Calculated properties

formula & symmetry & case & theory & remark & result & measured \\
\hline
ordered In$_{0.5}$Ga$_{0.5}$P & P3m1 & shear strain of +1.8% between the [1$\bar{1}$00] and [11$\bar{2}$0] directions & PET-OMat-S (machine-learned potential) & - & energy relative to the unstrained cell 0.745 meV/atom; shear stress 0.604 GPa & - \\
ordered Sn$_{0.2}$Ge$_{0.1}$Si$_{0.7}$ & Cm & (010) in-plane biaxial strain of +1% & PET-OMat-S (machine-learned potential) & - & energy relative to the unstrained cell 2.137 meV/atom; mean in-plane stress, positive in tension 1.482 GPa & - \\
ordered Mg$_{0.6}$Zn$_{0.4}$O & I4/mmm & - & PBEsol & - & volume 9.5 Å³ per atom & - \\
cubic germanium telluride & - & - & PBEsol & - & lattice constant a 5.902 Å; density 6.469 g/cm³; mean distance to the nearest neighbour 2.951 Å & a = 6.02 Å (diffraction), density 6.14 g/cm³ (halite) \\
Cd3Zn3TeS2Se3 & P31m & - & PBE & - & hole mass (harmonic mean over directions) 0.251 m_e; shear modulus (Hill average) 19.46 GPa; Young's modulus (Hill average) 51.63 GPa; elastic constant C11 74.46 GPa; elastic constant C12 37.90 GPa & - \\
IrCo$_{3}$GeSi$_{3}$ & Pm & - & SevenNet-0 (machine-learned potential) & - & lowest optical phonon at the zone centre (negative if imaginary) 103.2 cm⁻¹ & - \\
TiTaRu$_{2}$ & Fm$\bar{3}$m & - & LDA & - & mean Fermi velocity 3.640 10⁵ m/s & - \\
ordered Ga$_{0.5}$Al$_{0.5}$N & P3m1 & - & PBEsol & - & elastic Debye temperature 728.9 K & - \\
KScRu2O6 & Amm2 & - & PBEsol & - & net magnetic moment 0.15 μB per atom & - \\
cubic double perovskite La$_{2}$CoFeO$_{6}$ & - & - & PBE & doubtful & hole mass (harmonic mean over directions) 0.386 m_e & - \\
WSSe & - & two-dimensional crystal, +2.4% in-plane biaxial strain & GFN1-xTB (tight binding) & - & energy relative to the unstrained cell 13.69 meV/atom; mean in-plane stress, positive in tension 2.862 N/m & - \\
Mg2Cd & Cmcm & +2.4% uniaxial strain along [010], other dimensions held & MACE-MPA-0 (machine-learned potential) & - & energy relative to the unstrained cell 2.236 meV/atom; uniaxial stress, positive in tension 1.304 GPa & - \\
W2SeTe3 & P-6m2 & - & rev-vdW-DF2 & doubtful & lattice constant c 27.91 Å & - \\
6H-zinc sulfide & - & (0001) in-plane biaxial strain of -1.5% & Stillinger-Weber (force field) & - & volume 19.5 Å³ per atom & unstrained ZnS (8-layer polytype, P63mc): volume 19.71 Å³/atom (diffraction) \\
Sc$_{4}$Ir$_{7}$Co & C2/m & +1.6% axial strain in the [001] direction & PBEsol & - & volume 16.0 Å³ per atom & - \\
ordered CuCl$_{0.5}$Br$_{0.5}$ & Amm2 & - & PBEsol & - & density 5.891 g/cm³; mean distance to the nearest neighbour 2.507 Å; lattice constant a 3.457 Å; lattice constant b 3.505 Å; lattice constant c 11.28 Å; mean distance from the Cu site to its first shell of neighbours 2.603 Å & - \\
ordered CdHf$_{0.5}$Zr$_{0.5}$O$_{3}$ & P4/mmm & - & r2SCAN+rVV10 & doubtful: it includes the strain energy of another functional's geometry & formation energy -2.44 eV per atom & - \\
ordered CdSn$_{0.5}$Ge$_{0.5}$O$_{3}$ & R3 & external pressure of 12 GPa & B3LYP & - & calculated smallest direct gap 3.219 eV & - \\
PbCaHf2O6 & P4/mmm & at 3 GPa & HSE06@PBE & - & calculated band gap 4.43 eV & - \\
K3RbCr2O8 & P-3m1 & - & PET-OMat-S+D3(BJ) (machine-learned potential) & - & lowest optical phonon at the zone centre (negative if imaginary) -58.96 cm⁻¹ & - \\
Zn$_{2}$N & R$\bar{3}$m & - & LDA & - & elastic constant C44 1.10 GPa & - \\
CdZnSSe & Pmm2 & +2.25% biaxial strain in the (100) plane, other dimensions held & r2SCAN & - & energy relative to the unstrained cell 10.69 meV/atom; mean in-plane stress, positive in tension 3.030 GPa & - \\
Au$_{2}$AgIn & P$\bar{6}$m2 & - & PBEsol & - & density of states within about 0.2 eV of the Fermi level 0.286 states/eV per atom & - \\
Y$_{2}$InN$_{3}$ & P$\bar{3}$m1 & - & HSEsol & - & calculated band gap 1.59 eV & - \\
orthorhombic TiNiSi & Pnma & - & SCAN & - & calculated band gap 0.00 eV & - \\
HgMnSe2 & R3m & - & PBE & - & formation energy -0.29 eV per atom & - \\
ordered Sn$_{0.25}$Ge$_{0.75}$Te & C2/m & - & PBEsol & - & volume 26.9 Å³ per atom & - \\
HgSiN$_{2}$ & P$\bar{6}$m2 & - & LDA & - & density of states at the Fermi level 0.458 states/eV per atom; mean Fermi velocity 4.110 10⁵ m/s & - \\
Hf3VSi8 & C222 & - & PBE & - & volume 15.4 Å³ per atom & - \\
Ag$_{3}$Cu$_{3}$NAs & Pmmm & - & PET-OMAD-S (machine-learned potential) & - & volume 21.7 Å³ per atom & - \\
GeSiN$_{2}$O & P2$_{1}$ & (001) in-plane biaxial strain of +2.4% & GLLB-SC & - & mean electron effective mass 0.43 electron masses & - \\
CdHfBr$_{6}$ & R3 & - & PET-OMAD-S+D3(BJ) (machine-learned potential) & - & elastic constant C44 7.84 GPa; Poisson's ratio (Hill average) 0.251 & - \\